formula, symmetry, system, theory, V/N [Å³/atom], measured
TiRu3Al2, P-3m1, -, PET-OMAD-S (machine-learned potential), 13.5, -
Ta, Im-3m, -0.5% biaxial strain in the (001) plane, r2SCAN meta-GGA, 18.0, unstrained Ta (Im-3m): volume = 18.06 Å³/atom (diffraction)
zinc metagermanate (ZnGeO3), "R-3c, no. 167", -, DFT (PBEsol), 11.0, -
Ga2PdLi, "Fm-3m, no. 225", -, PET-OMAD-S (machine-learned potential), 14.1, volume = 13.87 Å³/atom (diffraction)
hexagonal close-packed rhenium, -, at 8 GPa, LAK, 14.7, Re (P63/mmc) at ambient pressure: volume = 14.71 Å³/atom (diffraction)
GaInN2, R3m, -, DFT (PBE), 14.0, -
AlSc2N3, "I4/mmm, no. 139", uniaxial strain ∥ [001]: +1.5%, DFT (PBEsol), 10.4, -
NiCuRu, P3m1, -, PET-OMat-S (machine-learned potential), 12.3, -
NaCl-type hafnium monocarbide, -, -, DFT (PBEsol), 12.2, -
L12 scandium trialuminide, -, (110) in-plane biaxial strain of -3%, r2SCAN meta-GGA, 16.3, -
BAl2As3, "I-4m2, no. 119", -, DFT (PBEsol), 19.7, -
α-lithia, -, -, DFT (PBE), 8.3, volume = 8.22 Å³/atom (diffraction)
AlB2-type niobium diboride, -, uniaxial strain ∥ [0001]: +0.5%, WC, 9.1, -
iridium diselenide (IrSe2), "P42/mnm, no. 136", -, DFT (PBEsol), 20.5, IrSe2 (Pnma): volume = 19.35 Å³/atom (diffraction)
antifluorite Li2Se, Fm-3m, +1.6% uniaxial strain along [001], r2SCAN meta-GGA, 18.1, unstrained Li2Se (Fm-3m): volume = 18.05 Å³/atom (diffraction)
AlB2P2As, "I-4m2, no. 119", -, PET-OMAD-S (machine-learned potential), 14.9, -
A15 Nb3Sn, Pm-3n, -, DFT (PBEsol), 18.2, volume = 18.33 Å³/atom (diffraction)
W3Ta2, "R-3m, no. 166", -, EAM (force field), 16.6, -
SnCu2Pd, "P-6m2, no. 187", -, PET-OMat-S (machine-learned potential), 17.2, -
dolomite-type CdMgC2O6, R-3, -, PET-OMAD-S (machine-learned potential), 10.3, volume = 10.30 Å³/atom (diffraction)
β-lanthanum, -, (001) in-plane biaxial strain of -1%, CHGNet 0.3.0 (machine-learned potential), 37.7, unstrained La (Fm-3m): volume = 37.13 Å³/atom (diffraction)
zinc-blende indium(III) phosphide, "F-43m, no. 216", -, DFT-LDA, 24.7, volume = 25.27 Å³/atom (diffraction)
Al3P2N, "P3m1, no. 156", -, DFT-LDA, 16.5, -
Y3TiN4, Pm-3m, -, DFT (PBEsol), 13.1, -